DFT results

| crystal | space group | case | method | result | experiment |
|---|---|---|---|---|---|
| Nb$_{2}$AlC MAX phase | P6$_{3}$/mmc | - | r²SCAN | formation energy -0.63 eV atom⁻¹ | - |
| orthorhombic AgZn$_{5}$ | Cmmm | - | r²SCAN | reflectance at 589 nm 83.59 %; refractive index at a wavelength of 589 nm 1.376; imaginary part of the refractive index at 589 nm 5.282; refractive index at a wavelength of 193 nm 0.552; imaginary part of the refractive index at 193 nm 1.762 | - |
| rhombohedral CrVF$_{6}$ | R$\bar{3}$ | - | HSE06 | maximum site-projected spin moment 2.885 μB | - |
| orthorhombic BaPd$_{3}$O$_{4}$ | Cmmm | - | PET-OMat-S (machine-learned potential) | softest optical mode frequency at q = 0 (negative if unstable) -138.8 cm-1 | - |
| monoclinic Ag$_{3}$Al$_{5}$ | Cm | biaxially strained by -1% in the (001) plane | PET-MAD-S 1.6 (machine-learned potential) | strain-induced change in total energy 1.424 meV per atom; average in-plane stress (σ$_{xx}$ + σ$_{yy}$)/2 (tensile > 0) -1.441 GPa | - |
| monoclinic FeCoPd$_{4}$Ni$_{10}$ | C2/m | +0.5% uniaxial deformation along [010] | r²SCAN | net magnetic moment μ 0.83 Bohr magnetons per atom | - |
| Pb2HgS3 | Immm | - | r²SCAN | cell volume per atom 24.8 Å^3/atom | - |
| rhombohedral Sc$_{6}$WO$_{12}$ | R$\bar{3}$ | -2% uniaxial deformation along [1$\bar{1}$00] | SCAN0 | calculated direct gap E$_{g}$,dir 5.857 eV | - |
| trigonal VPt$_{2}$S$_{2}$Se$_{4}$ | P3m1 | magnetic moments reversed on every other (10$\bar{1}$0) plane | r²SCAN+D3(BJ) | net magnetic moment μ 0.00 Bohr magnetons per atom | - |
| monoclinic MnPdSeS$_{3}$ | Cm | - | rev-vdW-DF2 | maximum site-projected spin moment 2.642 μB | - |
| hexagonal BaSn$_{5}$ | P6/mmm | - | PBEsol | cell volume per atom 29.0 Å^3/atom | - |
| MnBi2Ta2O9 | Cmc21 | - | PBE+U | formation energy -2.61 eV atom⁻¹ | - |
| rhombohedral HgO | R3m | - | PBEsol | cell volume per atom 17.5 Å^3/atom | HgO (Imm2): volume = 16.13 Å³/atom (diffraction) |
| orthorhombic EuAg | Pnma | - | HSE06 | average DOS within approximately ±0.4 eV of the Fermi level 0.507 states/eV per atom; spin polarization around the Fermi energy 15.48 %; Hill-averaged shear modulus G$_{H}$ 14.81 GPa; aggregate Young's modulus Y (VRH) 37.80 GPa; maximum site-projected spin moment 7.059 μB; Poisson's ratio (Voigt–Reuss–Hill average) 0.276 | - |
| monoclinic Sc$_{3}$S$_{4}$ | C2/m | biaxially strained by -2.25% in the (010) plane | r²SCAN | longest Sc–neighbour distance in the first coordination sphere 2.606 angstrom; out-of-plane strain ε$_{⊥}$ for the (010) orientation 1.113 % | - |
| Zr2TiS4Se2 | P3m1 | +1% uniaxial strain along [11-20] | SevenNet-l3i5+D3(BJ) (machine-learned potential) | cell volume per atom 21.7 Å^3/atom | - |